First-principles data

* orthorhombic CuGaS2 in Pmn2_1, No. 31, (100) surface plane, 3.8 Å thick film: DFT (PBE) ionization potential 5.18 eV
* tetragonal ScGaAl2N4 in P4mm, No. 99, (110) surface plane, 10.7 Å thick film: DFT-LDA ionization potential 4.45 eV
* tetragonal Zn2GeO4 in I-42d, No. 122, (110) surface plane, 10.1 Å thick film: HSE06@PBE ionization potential 9.29 eV
* NaMo3Se3 in P63/m, (0001) surface, 8.9 Å film: PW91 ionization potential 4.30 eV
* orthorhombic Zn3S2Se in Imm2, No. 44, (100) surface plane, 7.7 Å thick film: DFT (PBEsol) ionization potential 5.93 eV
* ordered Hf0.5Ti0.5O2, (100) film, approx. thickness 8 Å, S instead of the outermost O: DFT (PBE) ionization potential 7.28 eV
* trigonal ordered In0.5Al0.5As in P3m1, No. 156, (11-20) surface plane, 6.2 Å thick film: MS2 ionization potential 5.47 eV
* rutile GeO2, (100) surface plane, 11.1 Å thick film: rSCAN ionization potential 8.91 eV
* Sb2Te3, sheet: r²SCAN+D3(BJ) ionization potential 5.08 eV
* In2AlPAs2 in Cm, (010) surface, 8.4 Å film: DFT-LDA ionization potential 5.33 eV
* orthorhombic Cd2ZnS2Se in Imm2, No. 44, (010) surface plane, 8.3 Å thick film: DFT (PBE) ionization potential 5.75 eV
* rhombohedral MgCd3ZnTe5 in R3m, No. 160, (11-20) surface plane, 9.0 Å thick film: LAK ionization potential 5.58 eV
* TiSSe, iron dopant on a titanium site (Fe_Ti) in a sheet, 8.33% Fe-doped: DFT-LDA (remark: doubtful) ionization potential 6.40 eV
* orthorhombic GeS, sheet, 1 layer thick: HSE06@PBE ionization potential 5.27 eV [lab value: GeS (orthorhombic (GeS-type, Pnma)): ionisation energy 5.7 eV (photoemission)]
* orthorhombic HInO2 in Pmn2_1, No. 31, (100) surface plane, 13.3 Å thick film: DFT (PBE) ionization potential 6.44 eV
* galena (PbS) in Fm-3m, No. 225, (110) surface plane, 10.6 Å thick film: HSE06 hybrid DFT ionization potential 4.63 eV [lab value: PbS (Fm-3m): ionisation energy 5 eV (photoemission threshold)]